## Cu2GeO3 (Cc, no. 9)
DFT-HSE06 results
formation energy from the elements: -0.97 eV per atom

## orthorhombic Cu2GeSe3 (Imm2), Br substituting for Se (next to 2 Cu and 2 Ge), 1 in 15
PET-OMat-S (machine-learned potential) results
substitution energy: 0.37 eV

## Mn4N (Pm-3m)
DFT-r2SCAN results
average DOS within approximately ±0.4 eV of the Fermi level: 0.894 states/eV per atom
spin polarization near E_F: 37.93 %
largest atomic spin magnetic moment: 3.399 μB
experimental value: ordered moment = 4 μB (for Mn, corner site)

## MgZn2O3 (P-3m1, no. 164), neutral H interstitial defect (H_i), 48-atom cell
DFT-r2SCAN results
maximum change in position of a host atom: 0.274 Å

## Hf3ZrS2Se6 (Pm, no. 6), 2D slab, 2 layers
rVV10 results
IP: 5.81 eV

## Mg3N2 (R-3c), (11-20) surface, 5.4 Å film
BEEF-vdW results
computed bandgap energy: 0.21 eV
experimental value: bulk Mg3N2 (Ia-3): band gap = 2.8 eV

## CaNbPd6 (P4/mmm, no. 123), neutral Pd-site vacancy (VPd) (next to 2 Ca, 2 Nb and 8 Pd), 32-atom cell
DFT-PBEsol results
remark: doubtful
average DOS within approximately ±0.4 eV of the Fermi level: 0.415 states/eV per atom

## Sr2O5I (C2, no. 5)
vdW-DF-cx results
remark: doubtful: it includes the strain energy of another functional's geometry
formation energy from the elements: -1.77 eV per atom

## FeRhPd (P4/nmm), (100) surface, 4.0 Å film
DFT-PBEsol results
average DOS within approximately ±0.2 eV of the Fermi level: 1.352 states/eV per atom
spin polarization near E_F: -16.86 %
largest atomic spin magnetic moment: 3.120 μB

## alpha-gallium oxide (0001), 9.0 Å film
DFT (LDA) results
IP: 7.24 eV

## Ca3Zn2Ga9 (C2/m, no. 12), In on the Ga site (InGa) (12-fold site), 1 in 18
SCAN+rVV10 results
remark: doubtful: it includes the strain energy of another functional's geometry
substitution energy: -0.07 eV

## Ir2Rh (I4/mmm, no. 139)
DFT-PBEsol results
average DOS within approximately ±0.2 eV of the Fermi level: 0.985 states/eV per atom
mean Fermi speed: 6.236 10⁵ m/s

## InAlO3 (11-20) (R3c, no. 161), 5.1 Å film
DFT-HSE06 results
CBM depth below vacuum: 4.13 eV

## indium bismuthide (InBi) (P4/nmm, no. 129), P on the Bi site (PBi), 25% P
vdW-DF-cx results
average DOS within approximately ±0.4 eV of the Fermi level: 0.388 states/eV per atom

## ScPt5Zn4 (P4/mmm, no. 123)
DFT-PBEsol results
average DOS within approximately ±0.2 eV of the Fermi level: 0.321 states/eV per atom

## AlN (Fm-3m), Pd substituting for Al, 1 in 27
PBEsol+DMFT results
highest long-lived on-site d-electron moment in the paramagnetic (PM) phase: 0.551 μB
highest instantaneous on-site magnetic moment of the d electrons: 1.120 μB